Calculated properties

## tetragonal ordered In$_{0.5}$Ga$_{0.5}$O (P4mm)
PBE+D3(BJ) results
remark: doubtful
lattice constant c: 4.449 Å
mean distance from the In site to its 4 nearest neighbours: 2.232 Å

## rhombohedral GaAl$_{6}$P$_{7}$ (R3m), +2% uniaxial deformation along [1$\bar{1}$00]
PBEsol results
lattice constant c: 66.01 Å
density: 2.580 g/cm³
mean distance to the nearest neighbour: 2.368 Å
shortest distance from P to its first shell of neighbours: 2.361 Å
longest distance from P to its first shell of neighbours: 2.387 Å
mean transverse strain: -0.508 %

## rhombohedral Co$_{3}$NiSi$_{4}$ (R3), -4.5% uniaxial deformation along [1$\bar{1}$00]
PBEsol results
lattice constant c: 7.752 Å
density: 6.899 g/cm³
mean distance to the nearest neighbour: 2.273 Å
shortest distance from Si to its first shell of neighbours: 2.231 Å
longest distance from Si to its first shell of neighbours: 2.801 Å
mean transverse strain: 1.381 %

## trigonal PbSi$_{5}$C$_{6}$ (P3m1), (10$\bar{1}$0) biaxial strain, ε = +1.6%
PBEsol results
lattice constant c: 16.01 Å
density: 4.939 g/cm³
mean distance to the nearest neighbour: 1.922 Å
shortest distance from C to its first shell of neighbours: 1.848 Å
longest distance from C to its first shell of neighbours: 1.954 Å
strain normal to the (10-10) plane: -0.594 %

## Ti$_{2}$AlN MAX phase, (10$\bar{1}$0) biaxial strain, ε = -1%
PBEsol results
lattice constant c: 13.39 Å
density: 4.475 g/cm³
mean distance to the nearest neighbour: 2.236 Å
shortest distance from N to its first shell of neighbours: 2.052 Å
longest distance from N to its first shell of neighbours: 2.064 Å
strain normal to the (10-10) plane: 0.529 %
lab value: unstrained Ti2AlN (211 MAX phase, P63/mmc): a = 2.989, c = 13.614 Å; unstrained Ti2AlN (H phase, P63/mmc): density 4.31 g/cm³ (298 K, from X-ray lattice parameters)

## trigonal Na$_{2}$PO$_{8}$Cl (P3), +3% uniaxial deformation along [0001]
PBEsol results
lattice constant c: 10.60 Å
density: 1.306 g/cm³
mean distance to the nearest neighbour: 1.617 Å
shortest distance from Cl to its first shell of neighbours: 1.455 Å
longest distance from Cl to its first shell of neighbours: 1.455 Å

## K2NiF4-type Ba$_{2}$RuO$_{4}$ (I4/mmm), -2% uniaxial deformation along [100]
PBEsol results
lattice constant c: 13.41 Å
density: 7.057 g/cm³
mean distance to the nearest neighbour: 2.193 Å
shortest distance from Ba to its first shell of neighbours: 2.681 Å
longest distance from Ba to its first shell of neighbours: 2.797 Å
mean transverse strain: 0.806 %
lab value: unstrained Ba2RuO4 (I4/mmm): a = 3.99, c = 13.43 Å (powder, X-ray diffraction)

## tetragonal ordered Hf$_{0.25}$Zr$_{0.5}$Ti$_{0.25}$O$_{2}$ (I$\bar{4}$), +1% uniaxial deformation along [110]
PBEsol results
lattice constant c: 10.37 Å
density: 6.846 g/cm³
mean distance to the nearest neighbour: 1.973 Å
shortest distance from Hf to its first shell of neighbours: 2.036 Å
longest distance from Hf to its first shell of neighbours: 2.051 Å
mean transverse strain: -0.520 %

## orthorhombic ordered Ba$_{0.5}$Sr$_{0.5}$TiO$_{3}$ (Pmm2)
PBE results
remark: doubtful
lattice constant c: 4.102 Å

## tetragonal BaMn$_{2}$Bi$_{2}$ (I4/mmm), (100) biaxial strain, ε = +1.2%
PBEsol results
lattice constant c: 14.32 Å
density: 7.981 g/cm³
mean distance to the nearest neighbour: 2.936 Å
shortest distance from Mn to its first shell of neighbours: 2.758 Å
longest distance from Mn to its first shell of neighbours: 3.109 Å
strain normal to the (100) plane: -0.849 %
lab value: unstrained BaMn2Bi2 (ThCr2Si2-type tetragonal, I4/mmm): a = 4.49, c = 14.687 Å (300 K, powder XRD)

## hexagonal RhPtCu$_{6}$ (P$\bar{6}$m2), (10$\bar{1}$0) biaxial strain, ε = -1%
PBE results
lattice constant c: 4.230 Å
density: 11.02 g/cm³
mean distance to the nearest neighbour: 2.591 Å
shortest distance from Cu to its first shell of neighbours: 2.576 Å
longest distance from Cu to its first shell of neighbours: 2.731 Å
strain normal to the (10-10) plane: 1.269 %

## Chevrel-phase NaMo$_{6}$Se$_{8}$, (10$\bar{1}$0) biaxial strain, ε = +1%
PBEsol results
lattice constant c: 11.84 Å
density: 6.678 g/cm³
mean distance to the nearest neighbour: 2.543 Å
shortest distance from Se to its first shell of neighbours: 2.496 Å
longest distance from Se to its first shell of neighbours: 2.801 Å
strain normal to the (10-10) plane: -1.228 %
lab value: unstrained NaMo6Se8 (R-3): a = 9.572, c = 11.716 Å (300 K, diffraction)

## FeBN2 (P-6m2)
rVV10 results
remark: doubtful
lattice constant c: 6.489 Å

## tetragonal CeLaSb$_{2}$Te$_{2}$ (P4mm), -0.5% uniaxial deformation along [100]
PBEsol results
lattice constant c: 9.261 Å
density: 7.427 g/cm³
mean distance to the nearest neighbour: 3.147 Å
shortest distance from Ce to its first shell of neighbours: 3.171 Å
longest distance from Ce to its first shell of neighbours: 3.306 Å
mean transverse strain: 0.161 %

## tetragonal Zr$_{2}$Co$_{2}$In (P4/mbm), -3% uniaxial deformation along [100]
PBEsol results
lattice constant c: 3.303 Å
density: 8.464 g/cm³
mean distance to the nearest neighbour: 2.602 Å
shortest distance from Zr to its first shell of neighbours: 2.617 Å
longest distance from Zr to its first shell of neighbours: 2.721 Å
mean transverse strain: 1.153 %
lab value: unstrained Zr2Co2In (P4/mbm): a = 7.205, c = 3.316 Å (powder, X-ray diffraction)

## ScAlN2 (R-3m), +1% biaxial strain in the (11-20) plane
PBE results
lattice constant c: 14.97 Å
density: 4.085 g/cm³
mean distance to the nearest neighbour: 2.132 Å
shortest distance from N to its first shell of neighbours: 2.102 Å
longest distance from N to its first shell of neighbours: 2.229 Å
strain normal to the (11-20) plane: -0.443 %

## ferroelectric LiTaO$_{3}$, -1% uniaxial deformation along [11$\bar{2}$0]
PBEsol results
lattice constant c: 13.82 Å
density: 7.485 g/cm³
mean distance to the nearest neighbour: 1.939 Å
shortest distance from O to its first shell of neighbours: 1.917 Å
longest distance from O to its first shell of neighbours: 2.286 Å
mean transverse strain: 0.216 %
lab value: unstrained LiTaO3 (R3c): a = 5.154, c = 13.783 Å (single crystal), density 7.45 g/cm³ (single crystal, trigonal 3m)

## tetragonal ThRh$_{2}$Si$_{2}$ (I4/mmm), (100) biaxial strain, ε = -1.2%
r2SCAN results
lattice constant c: 9.993 Å
density: 9.751 g/cm³
mean distance to the nearest neighbour: 2.552 Å
shortest distance from Si to its first shell of neighbours: 2.404 Å
longest distance from Si to its first shell of neighbours: 2.436 Å
strain normal to the (100) plane: 1.100 %

## AgInPCl (P3m1), +4.5% biaxial strain in the (10-10) plane
PBE results
lattice constant c: 7.410 Å
density: 4.122 g/cm³
mean distance to the nearest neighbour: 2.443 Å
shortest distance from Cl to its first shell of neighbours: 2.474 Å
longest distance from Cl to its first shell of neighbours: 3.384 Å

## tetragonal PbTiO$_{3}$ (P4mm), (100) biaxial strain, ε = +1.2%
PBEsol results
lattice constant c: 4.237 Å
density: 7.880 g/cm³
mean distance to the nearest neighbour: 1.996 Å
shortest distance from Ti to its first shell of neighbours: 1.768 Å
longest distance from Ti to its first shell of neighbours: 1.992 Å
strain normal to the (100) plane: -0.830 %
lab value: unstrained PbTiO3 (macedonite, tetragonal perovskite, P4mm): density 7.82 g/cm³; unstrained PbTiO3 (P4mm): a = 3.904, c = 4.157 Å (295 K, experimental ambient value quoted from Joseph et al.)

## tetragonal LaNaTa$_{2}$O$_{7}$ (I$\bar{4}$m2)
PBEsol results
remark: doubtful
lattice constant c: 21.36 Å

## L10 NiFe, +0.5% uniaxial deformation along [100]
PBE results
lattice constant c: 3.567 Å
density: 8.390 g/cm³
mean distance to the nearest neighbour: 2.515 Å
shortest distance from Ni to its first shell of neighbours: 2.515 Å
longest distance from Ni to its first shell of neighbours: 2.527 Å
mean transverse strain: -0.119 %
lab value: unstrained NiFe (tetrataenite, P4/mmm): a = 2.533, c = 3.582 Å (X-ray diffraction), density 8.28 g/cm³

## rhombohedral FeAg (R$\bar{3}$m), (10$\bar{1}$0) biaxial strain, ε = +0.8%
PBE results
lattice constant c: 13.99 Å
density: 8.906 g/cm³
mean distance to the nearest neighbour: 2.739 Å
shortest distance from Fe to its first shell of neighbours: 2.739 Å
longest distance from Fe to its first shell of neighbours: 2.823 Å
strain normal to the (10-10) plane: -0.713 %

## tetragonal YSc$_{2}$InN$_{4}$ (I4/mmm), +0.75% uniaxial deformation along [100]
PBEsol results
lattice constant c: 9.193 Å
density: 5.829 g/cm³
mean distance to the nearest neighbour: 2.298 Å
shortest distance from Sc to its first shell of neighbours: 2.297 Å
longest distance from Sc to its first shell of neighbours: 2.338 Å
mean transverse strain: -0.176 %

## Cu2H2OS (Pm), -2.4% uniaxial strain along [010]
PBE results
remark: doubtful
lattice constant c: 4.504 Å

## tetragonal RbMnTe$_{2}$ (I$\bar{4}$m2), (100) biaxial strain, ε = +2%
PBE results
lattice constant c: 15.10 Å
density: 4.547 g/cm³
mean distance to the nearest neighbour: 2.943 Å
shortest distance from Te to its first shell of neighbours: 2.643 Å
longest distance from Te to its first shell of neighbours: 2.654 Å
strain normal to the (100) plane: -1.597 %
lab value: unstrained RbMnTe2 (I-4m2): a = 4.539, c = 15.055 Å (single crystal, single-crystal X-ray diffraction)

## tetragonal ordered In$_{0.25}$Ga$_{0.5}$Al$_{0.25}$As (P$\bar{4}$m2), -3.6% uniaxial deformation along [100]
PBEsol results
lattice constant c: 11.74 Å
density: 5.119 g/cm³
mean distance to the nearest neighbour: 2.458 Å
shortest distance from As to its first shell of neighbours: 2.431 Å
longest distance from As to its first shell of neighbours: 2.596 Å
mean transverse strain: 0.887 %

## Ti2Pt2SiGe (P-4m2), -1.2% uniaxial strain along [100]
PBEsol results
lattice constant c: 5.926 Å
density: 9.625 g/cm³
mean distance to the nearest neighbour: 2.529 Å
shortest distance from Pt to its first shell of neighbours: 2.512 Å
longest distance from Pt to its first shell of neighbours: 2.572 Å
mean transverse strain: 0.391 %

## hexagonal TiTa$_{8}$AlC$_{6}$ (P$\bar{6}$m2), -3% uniaxial deformation along [11$\bar{2}$0]
PBE results
lattice constant c: 24.86 Å
density: 12.84 g/cm³
longest distance from Ti to its first shell of neighbours: 3.127 Å
mean transverse strain: 0.789 %

## tetragonal Ba$_{2}$TiSnO$_{6}$ (P4/mmm), (100) biaxial strain, ε = +0.8%
PBEsol results
lattice constant c: 8.162 Å
density: 6.588 g/cm³
mean distance to the nearest neighbour: 2.171 Å
shortest distance from Sn to its first shell of neighbours: 2.023 Å
longest distance from Sn to its first shell of neighbours: 2.121 Å
strain normal to the (100) plane: -0.520 %

## tetragonal BaSrIrO$_{4}$ (I4mm), -1.5% uniaxial deformation along [100]
PBE results
lattice constant c: 13.19 Å
density: 7.580 g/cm³
mean distance to the nearest neighbour: 2.189 Å
shortest distance from Ba to its first shell of neighbours: 2.572 Å
longest distance from Ba to its first shell of neighbours: 2.939 Å
mean transverse strain: 0.734 %

## rhombohedral ordered Mg$_{0.25}$Cd$_{0.25}$Zn$_{0.5}$O (R3m), (11$\bar{2}$0) biaxial strain, ε = +0.75%
PBEsol results
lattice constant c: 33.11 Å
density: 5.331 g/cm³
mean distance to the nearest neighbour: 1.992 Å
shortest distance from Zn to its first shell of neighbours: 1.962 Å
longest distance from Zn to its first shell of neighbours: 2.010 Å
strain normal to the (11-20) plane: -0.771 %